Simulation summary

[HSE06+D3(BJ)] BiGaSnTe [R3m, No. 160], neutral Ga_Bi, 28-atom cell, from the pure elements (remark: doubtful: it includes the strain energy of another functional's geometry): formation energy = 0.74 eV
[DFT-r2SCAN] Zr3NbC4 [Cmmm, No. 65], neutral H_i, 32-atom cell: density of states within about 0.4 eV of the Fermi level = 0.235 states/eV per atom
[DFT (LDA)] Mg2SiO4 [Cmc2_1, No. 36], As_Si, 1 in 6 (remark: doubtful): theoretical widest gap near the Fermi level = 2.274 eV; vs experiment: undoped Mg2SiO4 (Pnma): optical gap 8.4 eV (optical absorption and reflectivity)
[PET-OMat-S (machine-learned potential)] CdHgZnTe3 [P3m1, No. 156], In_Zn (site 2 of 2), 1 in 8: substitution energy = 0.31 eV
[DFT-PBEsol] Na2PdS2 [Cmc2_1, No. 36], Pb_Na (7-fold site), 1 in 12: substitution energy = 1.79 eV
[PET-MAD-S 1.6 (machine-learned potential)] Y8Zn2In [C2/m]: volume = 27.9 Å³ per atom
[DFT-r2SCAN] Ti5Co4Al [P4/mmm] (remark: doubtful: it relaxed to a cell whose proportions differ from the given one's by over 8%): lowest optical phonon at the zone centre (negative if imaginary) = 83.67 cm⁻¹
[DFT-HSE06] La6Pd3PtGe4 [C2, No. 5]: density of states within about 0.4 eV of the Fermi level = 0.593 states/eV per atom, energy of mixing from La3Pd2Ge2 and La3Pt2Ge2 in the Immm structure = 3.381 meV/atom
[DFT-HSE06] thortveitite-type Sc2Ge2O7 [C2/m], Re substituting for Ge, 1 in 6: theoretical widest gap near the Fermi level = 3.144 eV, theoretical gap between filled and empty levels = 2.128 eV, net spin moment of the cell = 1 μB
[DFT-PBEsol] CsBiN [C2/m, No. 12]: density of states within about 0.2 eV of the Fermi level = 0.541 states/eV per atom
[DFT-HSE06] PbAt2 [R-3m, No. 166], free-standing 2D crystal, 3 layers: theoretical band gap = 2.37 eV
[DFT-r2SCAN] Hf12TiAl3 [P4/mmm]: lattice constant a = 4.342 Å, lattice constant c = 17.38 Å
[DFT-r2SCAN] MoGe2 [P6222]: lattice constant a = 4.806 Å, lattice constant c = 6.764 Å, density = 8.882 g/cm³, mean distance to the nearest neighbour = 2.647 Å, shortest distance between two atoms = 2.647 Å; vs experiment: MoGe2 (β, MoSi2 type, I4/mmm): density 8.91 g/cm³ (calculated from X-ray cell)
[DFT-r2SCAN] V2Pd9Ni [P4/mmm]: lattice constant a = 3.856 Å, lattice constant c = 11.63 Å
[MACE-MPA-0 (machine-learned potential)] CoFe [P4mm, No. 99], neutral Co_Fe (site 2 of 4), 32-atom cell, Co-rich: formation energy = 0.24 eV
[vdW-DF3-opt2] BaMg2 [P63/mmc], neutral Mg vacancy (6-fold site), 36-atom cell, Ba-rich: formation energy = 0.78 eV
[EV93] Sc2InN3 (010) surface [Pmmn, No. 59], 9.1 Å film: electron affinity = 2.07 eV
[DFT-HSE06] In2AlP2As [Cm, No. 8], neutral V_P (site 3 of 4), 36-atom cell: theoretical widest gap near the Fermi level = 0.845 eV, theoretical gap between filled and empty levels = 0.000 eV
[r2SCAN+SOC] Nb3W2Mo4 (10-10) surface [P-3m1, No. 164], 15.5 Å film: density of states within about 0.2 eV of the Fermi level = 0.641 states/eV per atom
[SevenNet-l3i5 (machine-learned potential)] PdTl2F6 (10-11) surface [P-3m1, No. 164], 10.4 Å film: surface energy = 0.12 J/m²
[DFT-HSE06] powellite (CaMoO4): volume = 13.2 Å³ per atom; vs experiment: volume 12.99 Å³/atom (298 K, diffraction)
[optB86b-vdW] GeSi2 [P6_3/mmc, No. 194], neutral V_Ge, 36-atom cell, Si-rich (remark: doubtful: it includes the strain energy of another functional's geometry): formation energy = 1.93 eV
[MACE-MPA-0 (machine-learned potential)] BaAg2Al2 [I4/mmm], neutral Ba vacancy, 25-atom cell, from the pure elements: formation energy = 2.75 eV
[DFT-r2SCAN] Ga4N2PSb [Pmm2], neutral Ga-on-Sb antisite, 32-atom cell: density of states within about 0.4 eV of the Fermi level = 0.120 states/eV per atom
[vdW-DF-cx] LaPdGeN (100) surface [P4/nmm, No. 129], 5.9 Å film: density of states within about 0.2 eV of the Fermi level = 0.411 states/eV per atom
[DFT-PBEsol] V3SiC (001) surface [Pnma, No. 62], 5.6 Å film: surface energy = 3.04 J/m²
[DFT-PBEsol] Ir2Si [Pnma], Mn substituting for Si, 1 in 8: density of states within about 0.4 eV of the Fermi level = 0.538 states/eV per atom, spin polarisation near the Fermi level = 10.80 %, net spin moment of the cell = 2.836 μB, largest spin moment on one atom = 2.679 μB
[PET-OMat-S (machine-learned potential)] Y2Pd2Ga3 [C2/m], neutral Pd-on-Y antisite, 28-atom cell, from the pure elements: formation energy = 1.32 eV
[HSEsol] Ti4RuAg (110) surface [P4/mmm, No. 123], 6.4 Å film: work function = 4.20 eV
[DFT (LDA)] Ti2TaCu6 [P6/mmm, No. 191]: density of states within about 0.2 eV of the Fermi level = 0.515 states/eV per atom
[r2SCAN+SOC] Ba3ZnInGe2 [C2/c] (remark: doubtful: it includes the strain energy of another functional's geometry): formation energy = -0.60 eV per atom
[MACE-MPA-0 (machine-learned potential)] Nb6Mo5Ru [Immm, No. 71] (remark: without LO-TO splitting): highest zone-center phonon = 245 cm⁻¹